Computed values

formula, space group, system, experiment, functional, cell volume per atom [Å3/atom]
AlBaNbO6Sr, "F-43m, no. 216", -, -, DFT-LDA, 11.8
FeLaSi3, "I4mm, no. 107", -, -, HSE12s, 16.6
AgTaTe3, "Cmcm, no. 63", -, -, DFT (r2SCAN), 26.2
Au2Ga2SrY, "P-3m1, no. 164", -, -, DFT-LDA, 21.6
RuZnZr2, "P4/mmm, no. 123", -, -, DFT (r2SCAN), 17.9
Ca4GaP, "P4/mmm, no. 123", -, -, PET-MAD-S 1.6 (machine-learned potential), 29.6
monoclinic Mo2O8Zr, "C2/c, no. 15", uniaxial strain ∥ [100]: -1%, unstrained Mo2O8Zr (C2/c): volume = 13.00 Å³/atom (diffraction), PET-MAD-S 1.6 (machine-learned potential), 13.0
Al2As3In2P, "R3m, no. 160", -, -, DFT (PBEsol), 24.7
SiSn, "P3m1, no. 156", -, -, PET-OMat-S (machine-learned potential), 28.0
As2CdSn, "P-4m2, no. 115", -, -, DFT-LDA, 27.0
AuLi2Zn, "F-43m, no. 216", -, -, DFT (r2SCAN), 14.6
O6PbTa2, "P4/mmm, no. 123", -, -, DFT (r2SCAN), 13.9